Calculated properties

DFT (PBE) predicts that WMoO6 in P4/mmm has a unit-cell parameter a of 3.821 angstrom, a c of 7.642 angstrom, a density of 5.593 g/cm^3, an average distance from each atom to its closest neighbor of 1.909 angstrom, a minimum first-shell coordination distance d_min of Mo of 1.907 angstrom and a maximum distance from Mo to its first-shell neighbors of 1.910 angstrom.
DFT (PBEsol) gives CoIn₃ in No. 136 a unit-cell parameter a of 6.770 angstrom, a c of 7.005 angstrom, a density of 8.346 g/cm^3, an average distance from each atom to its closest neighbor of 2.584 angstrom, a minimum first-shell coordination distance d_min of Co of 2.577 angstrom and a maximum distance from Co to its first-shell neighbors of 2.877 angstrom. As measured, CoIn3 (P42/mnm) has a = 6.828, c = 7.091 Å (single crystal, single-crystal XRD).
DFT (PBE) predicts that β-gallia in No. 12 (under uniaxial strain of -1% in the [010] direction) has a unit-cell parameter a of 12.54 angstrom, a b of 3.057 angstrom, a c of 5.881 angstrom, a density of 5.683 g/cm^3, an average distance from each atom to its closest neighbor of 1.887 angstrom and a minimum first-shell coordination distance d_min of O of 1.857 angstrom. In experiments on Ga2O3 (C2/m), a = 4.982, c = 13.433 Å (298 K, on the paper's own axes). In experiments on unstrained Ga2O3 (beta, C2/m), the density is 5.88 g/cm³.
PBE+D3(BJ) predicts that W₂Mo₂S₇Se in No. 8 (under uniaxial strain of +0.5% in the [001] direction) has a unit-cell parameter a of 24.98 angstrom, a b of 3.164 angstrom, a c of 5.510 angstrom, a density of 6.745 g/cm^3, an average distance from each atom to its closest neighbor of 2.413 angstrom and a minimum first-shell coordination distance d_min of S of 2.397 angstrom.
r2SCAN meta-GGA gives HfTa₃C₄ in No. 12 ((100) in-plane biaxial strain of +1%) a unit-cell parameter a of 10.51 angstrom, a b of 3.216 angstrom, a c of 5.568 angstrom, a density of 13.80 g/cm^3, an average distance from each atom to its closest neighbor of 2.245 angstrom and a minimum first-shell coordination distance d_min of Ta of 2.233 angstrom.
DFT-LDA predicts that SrCaZrTiO₆ in No. 112 (under uniaxial strain of +1% in the [001] direction) has a unit-cell parameter a of 5.448 angstrom, a c of 8.126 angstrom, a density of 4.996 g/cm^3, an average distance from each atom to its closest neighbor of 2.070 angstrom, a minimum first-shell coordination distance d_min of O of 1.926 angstrom and a maximum distance from O to its first-shell neighbors of 2.057 angstrom.
DFT (PBEsol) gives ZrWMo in Imma (-0.5% biaxial strain in the (001) plane) a unit-cell parameter a of 5.291 angstrom, a b of 5.338 angstrom, a c of 7.593 angstrom, a density of 11.49 g/cm^3, an average distance from each atom to its closest neighbor of 2.809 angstrom and a minimum first-shell coordination distance d_min of Mo of 2.646 angstrom.
DFT (PBEsol) predicts that BaPbTi₂O₆ in No. 25 has a unit-cell parameter a of 3.935 angstrom, a b of 7.856 angstrom, a c of 4.090 angstrom, a density of 7.043 g/cm^3 and an average distance from each atom to its closest neighbor of 2.043 angstrom.
rVV10 predicts that ordered W₀.₇₅Mo₀.₂₅Se₂ in No. 187 has a unit-cell parameter a of 3.353 angstrom, a c of 26.34 angstrom, a density of 8.286 g/cm^3 and an average distance from each atom to its closest neighbor of 2.572 angstrom.
r2SCAN meta-GGA gives insoluble anhydrite (calcium sulphate) (under uniaxial strain of +0.8% in the [100] direction) a unit-cell parameter a of 7.054 angstrom, a b of 6.197 angstrom, a c of 7.007 angstrom, a density of 2.952 g/cm^3, an average distance from each atom to its closest neighbor of 1.621 angstrom and a minimum first-shell coordination distance d_min of S of 1.475 angstrom. As measured, CaSO4 (Cmcm) has a = 6.992, b = 6.241, c = 7 Å (diffraction, on the paper's own axes). As measured, unstrained CaSO4 (anhydrite, Cmcm) has a density of 3 g/cm³ (from specific gravity).
DFT (PBE) gives W3MoC4 in Amm2 a unit-cell parameter a of 2.922 angstrom, a b of 5.685 angstrom, a c of 10.11 angstrom, a density of 13.75 g/cm^3, an average distance from each atom to its closest neighbor of 2.202 angstrom and a minimum first-shell coordination distance d_min of W of 2.199 angstrom.
DFT (PBEsol) gives RuMoCN in No. 187 (at 2 GPa) a unit-cell parameter a of 2.861 angstrom, a c of 11.08 angstrom, a density of 9.436 g/cm^3, an average distance from each atom to its closest neighbor of 2.128 angstrom, a minimum first-shell coordination distance d_min of N of 2.113 angstrom and a maximum distance from N to its first-shell neighbors of 2.208 angstrom.
r2SCAN meta-GGA gives Cs₂SrV₄O₁₂ in No. 123 a unit-cell parameter a of 7.929 angstrom, a c of 5.629 angstrom, a density of 3.516 g/cm^3 and an average distance from each atom to its closest neighbor of 1.896 angstrom. Experiment gives it a = 7.918, c = 5.578 Å (diffraction).
DFT (PBE) predicts that GaSc₃O₆ in No. 148 (at 6 GPa) has a unit-cell parameter a of 5.258 angstrom, a c of 14.46 angstrom, a density of 4.324 g/cm^3, an average distance from each atom to its closest neighbor of 2.024 angstrom, a minimum first-shell coordination distance d_min of Ga of 2.012 angstrom and a maximum distance from Ga to its first-shell neighbors of 2.012 angstrom.
r2SCAN meta-GGA predicts that Ti₃V₂N₅ in No. 166 has a unit-cell parameter a of 2.965 angstrom, a c of 36.13 angstrom, a density of 5.715 g/cm^3, an average distance from each atom to its closest neighbor of 2.087 angstrom, a minimum first-shell coordination distance d_min of N of 2.076 angstrom and a maximum distance from N to its first-shell neighbors of 2.120 angstrom.
DFT (PBEsol) predicts that Mg₂CdHg₃O₆ in No. 146 ((0001) in-plane biaxial strain of -1%) has a unit-cell parameter a of 5.921 angstrom, a c of 17.70 angstrom, a density of 7.958 g/cm^3, an average distance from each atom to its closest neighbor of 2.057 angstrom, a minimum first-shell coordination distance d_min of Cd of 2.134 angstrom and a maximum distance from Cd to its first-shell neighbors of 2.222 angstrom.